| compound | space group | observed | method | calculated band gap [eV] |
|---|---|---|---|---|
| ZnC2N2S2 | No. 15 | - | GGA-PBEsol | 2.28 |
| ScPt2Hg | No. 123 | - | HSE | 0.00 |
| Cu3O2 | No. 166 | - | HSE | 0.00 |
| SiSbTe3 | P1 | SiSbTe3 (R-3): band gap 0.6 eV (powder, optical absorption edge) | vdW-DF-cx | 0.00 |